DFT results

As incorporated on the N sublattice (AsN) (next to 3 Be and 1 P) in Be₂PN₃ in Cmc2₁ (site fraction 1/18) was studied in DD-RSH-CAM, where its calculated max. energy gap near E_F equals 4.996 eV and its calculated gap between the highest occupied and lowest unoccupied levels equals 4.996 eV.
Rh incorporated on the Si sublattice (RhSi) in Cu₂MgSiSe₄ in Pmn2₁ (site fraction 1/4) was studied in HSE, where its calculated max. energy gap near E_F equals 0.793 eV, its calculated gap between the highest occupied and lowest unoccupied levels equals 0.634 eV, its M_tot per cell equals 1 μB and its max. atomic spin moment m_s equals 0.511 μB.
Within HSEsol, a neutral Te vacancy (next to 2 Cd and 2 Hg) in Cd5Hg3Se6Te2 in P1 (32-atom cell) is found to have a calculated max. energy gap near E_F of 1.300 eV and a calculated gap between the highest occupied and lowest unoccupied levels of 1.300 eV.
KNbO3 in P4mm was studied in HSE, where its calculated max. energy gap near E_F equals 2.902 eV and its calculated gap between the highest occupied and lowest unoccupied levels equals 2.902 eV.
Within r²SCAN, gallium aluminum antimonide (Ga₇AlSb₈) in Cm is found to have a calculated max. energy gap near E_F of 0.491 eV and a calculated gap between the highest occupied and lowest unoccupied levels of 0.491 eV.
Within HSE, O incorporated on the F sublattice (OF) (site 2 of 3) in cryolite-type sodium hexafluoronickelate(III) (site fraction 1/24) is found to have a calculated max. energy gap near E_F of 3.142 eV, a calculated gap between the highest occupied and lowest unoccupied levels of 3.142 eV, a M_tot per cell of 5 μB and a max. atomic spin moment m_s of 0.917 μB.
Neutral interstitial Kr (Krᵢ) in potassium tantalum arsenide (K₇TaAs₄) in Pmn2₁ (24-atom simulation cell) was studied in HSE12, where its calculated max. energy gap near E_F equals 2.142 eV and its calculated gap between the highest occupied and lowest unoccupied levels equals 2.142 eV. When undoped K7TaAs4 (Pmn21) is measured, the band gap is 1.8 eV.
Within HSE, Ti incorporated on the Al sublattice (TiAl) (4-fold site) in brownmillerite-type dicalcium aluminate (site fraction 1/8) (remark: doubtful) is found to have a calculated max. energy gap near E_F of 2.664 eV.